Calculated properties

Q: What does PBEsol give for nitratine (sodium nitrate) [R-3c, No. 167] ((0001) plane strained biaxially by +2.4%, remaining dimensions unchanged) (remark: without LO-TO splitting)?
A: The top optical phonon is 1402 cm-1.
In the lab, NaNO3 (R-3c) shows a highest zone-centre phonon of 1384 cm⁻¹ (powder, film, micro-Raman).

Task: estimate the PBE result for Cs2PbF6 [Fm-3m, No. 225] (using the Cs2GeF6 cell parameters).
Answer: lowest optical phonon at the zone centre (negative if imaginary) 49.21 cm⁻¹, mean electronic relative permittivity 2.269, long-wavelength refractive index (mean over directions) 1.506 and birefringence (extraordinary less ordinary index) 0.000